DFT results

* TaPtSe₄ in P3̄m1, iron incorporated on the platinum sublattice, sublattice concentration 1/4: rev-vdW-DF2 lattice parameter a 3.578 angstrom, c lattice constant 11.71 angstrom, avg. dopant–NN distance (6 neighbors) 2.400 angstrom, relative change in mean atomic volume -2.441 %
* Cd3Hg2Te5 in I-4m2, As substituting for Te (next to 4 Cd), 10% As: GGA-PBE lattice parameter a 4.662 angstrom, c lattice constant 32.78 angstrom, avg. dopant–NN distance (4 neighbors) 2.635 angstrom, relative change in mean atomic volume -2.457 %
* NbW₃S₄Se₄ in P3m1: PBE+D3(BJ) lattice parameter a 3.250 angstrom, c lattice constant 24.76 angstrom
* GaAl₅As₆ in P3m1: GGA-PBEsol lattice parameter a 4.011 angstrom, c lattice constant 19.79 angstrom
* ordered Ga₁.₅Al₀.₅O₃ in R3: GGA-PBEsol lattice parameter a 4.940 angstrom, c lattice constant 13.32 angstrom, calculated density 5.877 g/cm3, average nearest-neighbor distance ⟨dNN⟩ 1.905 angstrom, mean bond length at the Ga site for 6-fold coordination 2.002 angstrom
* HfRh3 in Pm-3m, Ti substituting for Hf, 1 in 8: r²SCAN lattice parameter a 3.902 angstrom, avg. dopant–NN distance (12 neighbors) 2.725 angstrom, relative change in mean atomic volume -0.786 %
* Ca2Ti2MnO8 in C2/m: GGA-PBEsol lattice parameter a 11.03 angstrom, b lattice parameter 6.027 angstrom, c lattice constant 4.921 angstrom
* MoReS₂Te₂ in Imm2: r²SCAN lattice parameter a 7.034 angstrom, b lattice parameter 7.364 angstrom, c lattice constant 10.28 angstrom
* MoNbSe₄ in P6̄m2: rev-vdW-DF2 lattice parameter a 3.376 angstrom, c lattice constant 12.90 angstrom
* SnSi2Ge3 in P3m1, Al substituting for Sn, 1 in 4: GGA-PBE lattice parameter a 4.054 angstrom, c lattice constant 10.12 angstrom, avg. dopant–NN distance (4 neighbors) 2.475 angstrom, relative change in mean atomic volume -2.191 %
* scotlandite (PbSO₃): r²SCAN lattice parameter a 4.506 angstrom, b lattice parameter 5.341 angstrom, c lattice constant 6.353 angstrom, calculated density 6.490 g/cm3, average nearest-neighbor distance ⟨dNN⟩ 1.742 angstrom, angle between the a and c axes of the conventional cell 106.0 deg [experimental value: a = 4.542, b = 5.333, c = 6.413 Å (single crystal, X-ray diffraction, on the paper's own axes), density 6.37 g/cm³ (scotlandite)]
* reidite (ZrSiO4) in I41/a: GGA-PBE lattice parameter a 4.773 angstrom, c lattice constant 10.60 angstrom [experimental value: a = 4.73, c = 10.48 Å (scheelite-type, high-pressure phase)]
* fluorite-type CoSi₂, aluminum incorporated on the silicon sublattice, sublattice concentration 1/16: GGA-PBEsol lattice parameter a 5.344 angstrom, avg. dopant–NN distance (4 neighbors) 2.365 angstrom, relative change in mean atomic volume 0.986 %
* Ge3Sn in P-3m1, P substituting for Sn, 1 in 8: GGA-PBEsol lattice parameter a 4.156 angstrom, c lattice constant 13.55 angstrom, avg. dopant–NN distance (4 neighbors) 2.500 angstrom, relative change in mean atomic volume -1.463 %
* ScTaFe2 in Fm-3m, Al substituting for Fe, 1 in 16: GGA-PBEsol lattice parameter a 6.086 angstrom, avg. dopant–NN distance (8 neighbors) 2.701 angstrom, relative change in mean atomic volume 1.508 %
* Cu2O in Pn-3m: GGA-PBEsol lattice parameter a 4.225 angstrom, calculated density 6.303 g/cm3, average nearest-neighbor distance ⟨dNN⟩ 1.829 angstrom, closest atom–atom distance 1.829 angstrom [experimental value: a = 4.27 Å (cuprite), density 6 g/cm³ (cubic)]